Simulation summary

Formula & Space group & Case & Functional & Remark & Result & expt. \\
\hline
trigonal Ru$_{2}$BiO$_{6}$ & P$\bar{3}$1m & biaxially strained by +1% in the (0001) plane & SevenNet-0 (machine-learned potential) & - & E$_{strained}$ − E$_{unstrained}$ 1.163 meV/atom; mean in-plane normal stress in the tension-positive convention 1.454 GPa & - \\
orthorhombic MgRuGa & Amm2 & - & r²SCAN+D3(BJ)-ATM & - & formation enthalpy -0.27 eV/atom & - \\
rhombohedral cadmium metastannate & R32 & - & HSE06@PBE & - & calculated bandgap 2.03 eV & CdSnO3 (Pnma): band gap 3.0 eV (powder) \\
LaYO3 & Imma & +1% biaxial strain in the (100) plane & r2SCAN meta-GGA & - & conduction-band effective mass 0.79 m0 & - \\
tetragonal LaBiS & P4/nmm & - & PET-MAD-S 1.6 (machine-learned potential) & - & average volume per atom 28.4 Å3/atom & - \\
monoclinic ordered Rb$_{1.5}$K$_{0.5}$ZnPb & Pm & - & r2SCAN meta-GGA & - & directionally averaged hole effective mass (harmonic mean) 1.063 m0 & - \\
tetragonal Rh$_{4}$IrPtAl$_{6}$ & P4/mmm & - & r2SCAN meta-GGA & doubtful: it includes the strain energy of another functional's geometry & formation enthalpy -1.12 eV/atom & - \\
orthorhombic ZrMoSi & Pnma & biaxially strained by +2% in the (100) plane & PET-OMat-S (machine-learned potential) & - & average volume per atom 17.4 Å3/atom & - \\